DFT results

r2SCANh predicts that Ba3CdTa2O9 (space group P-3m1) has a calculated smallest direct gap of 5.128 eV.
HSE predicts that CaAuF5 (space group P-1) (biaxial ε_∥ = +0.5%, (001) plane) has a calculated smallest direct gap of 4.594 eV.
GW (G0W0@r2SCAN) predicts that Cd8SeTe7 (space group P-42m) (on the lattice of Hg8SeTe7) has a calculated smallest direct gap of 1.557 eV.
HSE predicts that TiSiC2 (space group Pmn2_1) has a calculated smallest direct gap of 1.972 eV and a hole mass (harmonic mean over directions) of 1.246 m_e.
HSE gives Au3NbSe4 (space group P-43m) a calculated smallest direct gap of 1.947 eV, a hole mass (harmonic mean over directions) of 0.434 m_e, a shear modulus (Hill average) of 17.78 GPa, a Young's modulus (Hill average) of 45.09 GPa, an elastic constant C11 of 65.75 GPa and an elastic constant C12 of 15.72 GPa.
HISS+SOC gives ZnSbP (space group I212121) (on the lattice of ZnAsP) a calculated smallest direct gap of 1.482 eV.
MS-PBEl gives KLiCdO2 (space group P3m1) a calculated smallest direct gap of 1.538 eV.
HSE predicts that GeZr2S3Se3 (space group P3m1) (+1.5% biaxial strain in the (10-10) plane) has a calculated smallest direct gap of 1.382 eV.
GGA-PBEsol gives CaTl2I4 (space group C2/m) (at 3 GPa) a calculated smallest direct gap of 2.461 eV.
GW (G0W0@r2SCAN) predicts that Na2SiSeO6 (space group R3) (biaxial ε_∥ = +1.5%, (11-20) plane) has a calculated smallest direct gap of 6.042 eV.
HSE gives Mg5Se2Te3 (space group I-4m2) (ε_[001] = -1.6%, uniaxial) a calculated smallest direct gap of 3.095 eV.
DD-r2SCANH predicts that Rb2PdF6 (space group P-3m1) has a calculated smallest direct gap of 7.456 eV.
As measured, InN (P63mc) has a band gap of 0.69 eV. HSE predicts that InN (indium mononitride) has a calculated smallest direct gap of 0.735 eV.
GW (G0W0@r2SCAN) gives GeSi5C6 (space group P3m1) (at the lattice parameters of SnSi5C6) a calculated smallest direct gap of 4.181 eV.
When unstrained LiO (P63/mmc) is measured, the optical gap is 3.0 eV (powder, 295 K, UV/Vis diffuse reflectance). r²SCAN gives hexagonal dilithium peroxide (ε_[11-20] = -0.5%, uniaxial) a calculated smallest direct gap of 2.756 eV.
HSE12 predicts that In3Al4P4Sb3 (space group R3m) (remark: doubtful) has a calculated smallest direct gap of 0.347 eV.
r2SCAN0 predicts that NaAuO2 (sodium aurate) (space group C2/m) has a calculated smallest direct gap of 4.413 eV.
HSE gives MgHgS2 (space group R-3m) a calculated smallest direct gap of 3.023 eV.
GGA-PBEsol gives GeSi4C5 (space group P3m1) (at the lattice parameters of SnSi4C5) a calculated smallest direct gap of 2.762 eV.
LDA predicts that RbNa2H3 (space group Immm) has a calculated smallest direct gap of 2.858 eV.
HSE predicts that double perovskite MgLa2GeO6 (ε_[11-20] = +2%, uniaxial) has a calculated smallest direct gap of 6.013 eV, an energy relative to the unstrained cell of 3.510 meV/atom and a uniaxial stress, positive in tension of 4.897 GPa.
HSE predicts that YTlS2 (space group R-3m) (at the lattice parameters of YTlSe2) has a calculated smallest direct gap of 3.183 eV.
M06 gives LaInO3 (lanthanum indium oxide) (space group P6_3/mmc) (biaxial ε_∥ = +2.4%, (0001) plane) a calculated smallest direct gap of 4.229 eV.
HSE12 gives V2MoO8 (space group Cmm2) (ε = -2.25% along [010], all other strain components zero) a calculated smallest direct gap of 3.083 eV.
mBEEF predicts that SrGaPO (space group P3m1) has a calculated smallest direct gap of 2.605 eV.
HSE gives KrH2 (space group P4_2/mnm) a calculated smallest direct gap of 9.865 eV.
evGW0@PBEsol predicts that Sr2H4SeS3 (space group Cm) (ε_[001] = -3%, uniaxial) has a calculated smallest direct gap of 5.422 eV.
HSEsol predicts that TiGeO4 (space group I-4m2) has a calculated smallest direct gap of 4.194 eV.
HSE predicts that Mg4SSeTe2 (space group R3m) has a calculated smallest direct gap of 2.446 eV.
evGW@r2SCAN gives MgCdZn2Se4 (space group Amm2) a calculated smallest direct gap of 2.756 eV.
optB88-vdW gives La2S2Te (space group Immm) a calculated smallest direct gap of 2.180 eV.
HSE gives CsInBr2 (space group R-3m) a calculated smallest direct gap of 3.701 eV.